First-principles data

| formula | space group | theory | calculated band-gap energy [eV] | experimental value |
|---|---|---|---|---|
| Sb2S3 | Pnma | HSE06 | 1.75 | Sb2S3 (orthorhombic stibnite, Pnma): band gap = 1.7 eV (single crystal, optical absorption) |
| CaCs4F6 | R-3m | HSE06 | 6.67 | - |
| LaCs3I4Br2 | P-4 | DD-r²SCANH with spin-orbit coupling | 5.52 | - |
| Mo3B2 | P4/mbm | r2SCAN | 0.00 | - |
| SnCs4SiP4 | C2 | an optimally tuned hybrid with spin-orbit coupling | 2.21 | - |
| PdLi2H3 | Immm | r2SCAN | 0.00 | - |
| Sn3Cu2Mg3 | Imm2 | r2SCAN | 0.00 | - |
| TiZrBa2O6 | Fm-3m | HSE06 | 3.87 | TiZrBa2O6 (alloy, Pm-3m): band gap = 3.3 eV (diffuse reflectance) |